chalcopyrite AGS (space group I-42d) by SevenNet-l3i5 (machine-learned potential) → volume 22 Å³/atom; vs measured: volume = 21.15 Å³/atom (diffraction)
IrCo6 (space group R-3) by PET-OMat-S (machine-learned potential) → volume 11 Å³/atom
ordered Ga0.4Al0.6As (space group R3m) by DFT (PBE) → volume 24 Å³/atom
AgAuF4 (silver tetrafluoroaurate) (space group I4/mcm) by PBEsol+D3(BJ) → volume 14 Å³/atom; vs measured: volume = 15.12 Å³/atom (diffraction)